HSE06 gives a neutral Al vacancy in InGa2AlP4 (Pmm2) (32-atom cell) (remark: doubtful: the moment doesn't fit the electron count, so bands are partly filled on this k-mesh) a theoretical widest gap in the density of states around E_F of 1.463 eV, a theoretical HOMO-LUMO energy gap ΔE_HL of 0.000 eV, a cell spin magnetic moment of 1.502 Bohr magnetons and a max. atomic spin moment m_s of 0.325 Bohr magnetons.

HSE06 predicts that As on the Se site (next to 1 Mo and 2 Re) in a sheet of TaMoReSe₆ (substituted fraction x = 1/18) has a theoretical widest gap in the density of states around E_F of 0.819 eV, a theoretical HOMO-LUMO energy gap ΔE_HL of 0.615 eV, a cell spin magnetic moment of 1 Bohr magnetons and a max. atomic spin moment m_s of 0.377 Bohr magnetons.

WC gives GeSi₂ (Pmna, no. 53) (remark: doubtful) a theoretical widest gap in the density of states around E_F of 0.392 eV and a theoretical HOMO-LUMO energy gap ΔE_HL of 0.392 eV.

r2SCAN+D3(BJ) gives vanadium on the Hf site (site 1 of 2) in ordered Hf₀.₈Zr₀.₂S₂ (P3̄m1, no. 164) (substituted fraction x = 1/12) (remark: doubtful: the run may have ended in a false, metastable or unconverged electronic or spin state) a theoretical widest gap in the density of states around E_F of 0.368 eV and a theoretical HOMO-LUMO energy gap ΔE_HL of 0.000 eV.

r2SCAN+rVV10 predicts that Si on the Sn site in stannite Cu₂ZnSnS₄ (substituted fraction x = 1/4) has a theoretical widest gap in the density of states around E_F of 0.523 eV and a theoretical HOMO-LUMO energy gap ΔE_HL of 0.523 eV.

HSE06 gives P on the O site (5-fold site) in BaO₃ (Aea2, no. 41) (8.33% P doping) a theoretical widest gap in the density of states around E_F of 1.955 eV, a theoretical HOMO-LUMO energy gap ΔE_HL of 1.955 eV, a cell spin magnetic moment of 1 Bohr magnetons and a max. atomic spin moment m_s of 0.116 Bohr magnetons.

DD-RSH-CAM predicts that ilmenite-type CaSnO₃ has a theoretical widest gap in the density of states around E_F of 6.412 eV and a theoretical HOMO-LUMO energy gap ΔE_HL of 6.412 eV. Experimentally, it has a band gap of 4.4 eV (powder, optical absorption).

M06-SX predicts that a neutral Te-on-Pb antisite (site 2 of 2) in Pb2TeO5 (P-1) (32-atom cell) has a theoretical widest gap in the density of states around E_F of 3.303 eV and a theoretical HOMO-LUMO energy gap ΔE_HL of 3.303 eV.

v2-sregTM predicts that ZnSiO₃ (Ibam, no. 72) (remark: doubtful: a label or description may not fit the structure that was computed) has a theoretical widest gap in the density of states around E_F of 3.449 eV and a theoretical HOMO-LUMO energy gap ΔE_HL of 3.449 eV.

HSE06 gives Sb on the N site in β-TaNO (substituted fraction x = 1/16) a theoretical widest gap in the density of states around E_F of 1.454 eV and a theoretical HOMO-LUMO energy gap ΔE_HL of 1.454 eV. As measured, undoped TaNO (P21/c) has a band gap of 2.5 eV.

HSE06 gives AgH₃NBr (P2₁/m, no. 11) a theoretical widest gap in the density of states around E_F of 3.822 eV and a theoretical HOMO-LUMO energy gap ΔE_HL of 3.822 eV.

DD-RSH-CAM gives Ag on the Si site (site 1 of 2) in 4H-SiC (substituted fraction x = 1/16) (remark: doubtful) a theoretical widest gap in the density of states around E_F of 1.073 eV, a cell spin magnetic moment of 0.500 Bohr magnetons and a max. atomic spin moment m_s of 0.146 Bohr magnetons. Experimentally, undoped SiC (4H, P63mc) has a band gap of 3.3 eV.

M08-HX gives Zn substituting for Al (site 1 of 2) in ScInAl2N4 (Pmm2) (1 in 8) (remark: doubtful: the cells may be in different spin or electronic states, so their differences needn't come from the stated change) a theoretical widest gap in the density of states around E_F of 3.744 eV, a cell spin magnetic moment of 0.000 Bohr magnetons and a max. atomic spin moment m_s of 0.000 Bohr magnetons.

HSE06 predicts that Mo substituting for Ca in CaGa4O7 (C2/c) (1 in 4) has a theoretical widest gap in the density of states around E_F of 2.436 eV, a theoretical HOMO-LUMO energy gap ΔE_HL of 1.046 eV, a cell spin magnetic moment of 4 Bohr magnetons and a max. atomic spin moment m_s of 2.603 Bohr magnetons.

HSE06 predicts that a neutral Li interstitial in Pm2O3 (P-3m1) (30-atom cell) (remark: 4f levels left out) has a theoretical widest gap in the density of states around E_F of 4.183 eV and a theoretical HOMO-LUMO energy gap ΔE_HL of 0.000 eV.

MS0 gives Rb3CrH6 (Fm-3m) a theoretical widest gap in the density of states around E_F of 3.329 eV and a theoretical HOMO-LUMO energy gap ΔE_HL of 3.329 eV.

revPBE0 gives Cl on the P site (site 3 of 4) in β-ZnP₂ (P2₁/c, no. 14) (substituted fraction x = 1/16) a theoretical widest gap in the density of states around E_F of 2.333 eV and a theoretical HOMO-LUMO energy gap ΔE_HL of 2.333 eV. As measured, undoped ZnP2 (beta, monoclinic, P21/c) has a band gap of 1.6 eV (exciton optical spectroscopy).

B1WC predicts that Te on the Sb site in Ba₄SbBiO (I4mm, no. 107) (substituted fraction x = 1/5) (remark: doubtful: the cells may be in different spin or electronic states, so their differences needn't come from the stated change) has a theoretical widest gap in the density of states around E_F of 0.818 eV and a cell spin magnetic moment of 1 Bohr magnetons.

HSE06 predicts that Sc on the Ni site in trirutile NiTa₂O₆ (substituted fraction x = 1/4) has a theoretical widest gap in the density of states around E_F of 3.518 eV, a theoretical HOMO-LUMO energy gap ΔE_HL of 0.000 eV, a cell spin magnetic moment of 5 Bohr magnetons and a max. atomic spin moment m_s of 1.732 Bohr magnetons.

HSE06 predicts that Ag on the Ca site in Ca₂TeF₂ (I4/mmm, no. 139) (substituted fraction x = 1/10) has a theoretical widest gap in the density of states around E_F of 1.665 eV and a theoretical HOMO-LUMO energy gap ΔE_HL of 0.000 eV.

DD-RSH-CAM predicts that neutral O at an interstitial site in ordered Cd₀.₂₅Zn₀.₇₅S₀.₇₅Se₀.₂₅ (Cm, no. 8) (calculated in a cell of 32 atoms) has a theoretical widest gap in the density of states around E_F of 3.283 eV and a theoretical HOMO-LUMO energy gap ΔE_HL of 3.283 eV.

HSE06 gives RbTlS (C2/m, no. 12) a theoretical widest gap in the density of states around E_F of 2.128 eV and a theoretical HOMO-LUMO energy gap ΔE_HL of 2.128 eV.

r²SCAN predicts that Sn substituting for Si in cubic CaSiO3 perovskite (Pm-3m) (1 in 8) has a theoretical widest gap in the density of states around E_F of 4.348 eV and a theoretical HOMO-LUMO energy gap ΔE_HL of 4.348 eV.

r2SCAN-L predicts that a neutral missing N atom (site 6 of 6) in ordered Sc₀.₅Al₀.₅N (Pmm2, no. 25) (calculated in a cell of 48 atoms) has a theoretical widest gap in the density of states around E_F of 0.642 eV and a theoretical HOMO-LUMO energy gap ΔE_HL of 0.000 eV.